DFT results

| compound | space group | case | measured | theory | remark | result |
|---|---|---|---|---|---|---|
| tetragonal Cu2Ba2AsSbF2 | P4mm | +2.4% biaxial strain in the (001) plane | - | r2SCAN | - | D(E) averaged from about 0.2 eV below to about 0.2 eV above EF 0.344 states/eV per atom; average of the two in-plane principal stresses (tension taken as positive) 1.726 GPa |
| AlB2-type TaB2 | - | - | shear modulus 228 GPa (powder), Young's modulus 551 GPa | r2SCAN | - | D(E) averaged from about 0.2 eV below to about 0.2 eV above EF 0.323 states/eV per atom; average Fermi velocity 9.094 10⁵ m/s; Hill-averaged shear modulus GH 207.9 GPa; aggregate Young's modulus Y (VRH) 511.8 GPa; elastic constant C11 623.5 GPa; elastic constant C12 152.1 GPa |
| CuFeBi | P4/nmm | +1.6% uniaxial strain along [001] | - | r2SCAN | - | D(E) averaged from about 0.2 eV below to about 0.2 eV above EF 0.408 states/eV per atom; spin polarization near the Fermi level -23.46 %; maximum site-projected spin moment 2.969 Bohr magnetons; μ_orb of the most magnetic element 0.099 Bohr magnetons; E_strain 0.676 meV per atom; uniaxial stress (tension positive) 0.560 GPa |
| ZnSc2O | R-3m | - | - | HSE06 | - | D(E) averaged from about 0.2 eV below to about 0.2 eV above EF 0.435 states/eV per atom; average Fermi velocity 4.988 10⁵ m/s; Hill-averaged shear modulus GH 71.18 GPa; aggregate Young's modulus Y (VRH) 174.7 GPa; elastic constant C11 207.4 GPa; elastic constant C12 55.34 GPa |
| HfIr3 | Pm-3m | at 2 GPa | - | SCAN | - | D(E) averaged from about 0.2 eV below to about 0.2 eV above EF 0.609 states/eV per atom; average Fermi velocity 5.411 10⁵ m/s |
| tetragonal cesium gallium indium iodide Cs2GaInI6 | P4/mmm | - | - | vdW-DF-cx | - | D(E) averaged from about 0.2 eV below to about 0.2 eV above EF 0.233 states/eV per atom |
| rhombohedral tantalum niobium vanadium oxide TaNbV2O6 | R3 | - | - | v2-sregTM | - | D(E) averaged from about 0.2 eV below to about 0.2 eV above EF 0.320 states/eV per atom; spin polarization near the Fermi level -45.82 %; maximum site-projected spin moment 1.861 Bohr magnetons |
| monoclinic tantalum hafnium selenide TaHf2Se6 | C2/m | - | - | r2SCAN+D3(BJ) | - | D(E) averaged from about 0.2 eV below to about 0.2 eV above EF 0.309 states/eV per atom |
| MnIrO4 | P2/m | +1% biaxial strain in the (100) plane | - | mBEEF | doubtful | D(E) averaged from about 0.2 eV below to about 0.2 eV above EF 0.355 states/eV per atom; spin polarization near the Fermi level 59.66 %; maximum site-projected spin moment 3.042 Bohr magnetons |
| tetragonal MoRh6Ga intermetallic | P4/mmm | - | - | optB88-vdW | - | D(E) averaged from about 0.2 eV below to about 0.2 eV above EF 0.666 states/eV per atom |
| A15 PtV3 | Pm-3n | +2% biaxial strain in the (001) plane | - | HSE06 | - | D(E) averaged from about 0.2 eV below to about 0.2 eV above EF 0.833 states/eV per atom |
| cubic nickel oxide NiO2 | Fm-3m | - | - | MS0 | - | D(E) averaged from about 0.2 eV below to about 0.2 eV above EF 0.744 states/eV per atom; average Fermi velocity 2.742 10⁵ m/s |
| L21 AlFe2V | - | +1% biaxial strain in the (001) plane | - | AM05 | - | D(E) averaged from about 0.2 eV below to about 0.2 eV above EF 0.122 states/eV per atom |
| tetragonal barium lanthanum tin oxide BaLaSn2O6 | P4/mmm | - | - | PBEsol | doubtful | D(E) averaged from about 0.2 eV below to about 0.2 eV above EF 0.330 states/eV per atom |
| orthorhombic Np | Pnma | - | - | LDA (VWN) | - | D(E) averaged from about 0.2 eV below to about 0.2 eV above EF 2.088 states/eV per atom |
| Ti2Ir3Ni2Al3 | P4mm | - | - | HSE06 | - | D(E) averaged from about 0.2 eV below to about 0.2 eV above EF 0.362 states/eV per atom |
| Rh2Al3 | I4/mmm | - | - | LAK | - | D(E) averaged from about 0.2 eV below to about 0.2 eV above EF 0.571 states/eV per atom |
| tetragonal vanadium nickel silicide VNi6Si | P4/mmm | -1.6% uniaxial strain along [100] | - | PBEsol | - | D(E) averaged from about 0.2 eV below to about 0.2 eV above EF 0.765 states/eV per atom; E_strain 1.763 meV per atom; uniaxial stress (tension positive) -3.215 GPa |
| rhombohedral indium selenide In3Se4 | R-3m | at 4 GPa | - | HSE06+D3(BJ) | - | D(E) averaged from about 0.2 eV below to about 0.2 eV above EF 0.144 states/eV per atom |
| tetragonal Mn2Fe3Pt2Ni3 intermetallic | P4/mmm | - | - | r2SCAN | doubtful | D(E) averaged from about 0.2 eV below to about 0.2 eV above EF 0.620 states/eV per atom; spin polarization near the Fermi level 6.06 %; Hill-averaged shear modulus GH 74.95 GPa; aggregate Young's modulus Y (VRH) 196.7 GPa; elastic constant C11 284.4 GPa; elastic constant C12 76.01 GPa |
| tetragonal PdScNS | P4/mmm | - | - | PBEsol | - | D(E) averaged from about 0.2 eV below to about 0.2 eV above EF 0.258 states/eV per atom; average Fermi velocity 8.477 10⁵ m/s; Hill-averaged shear modulus GH 60.66 GPa; aggregate Young's modulus Y (VRH) 161.8 GPa; elastic constant C11 324.6 GPa; elastic constant C12 156.7 GPa |
| La4Pd5In | P4/mmm | - | - | HSE06 | - | D(E) averaged from about 0.2 eV below to about 0.2 eV above EF 0.593 states/eV per atom |
| hexagonal RuAl3 intermetallic | P63/mmc | +2% biaxial strain in the (11-20) plane, other dimensions held | - | LDA | - | D(E) averaged from about 0.2 eV below to about 0.2 eV above EF 0.263 states/eV per atom |
| TaV7 | I4/mmm | at 4 GPa | - | r2SCAN | - | D(E) averaged from about 0.2 eV below to about 0.2 eV above EF 1.641 states/eV per atom |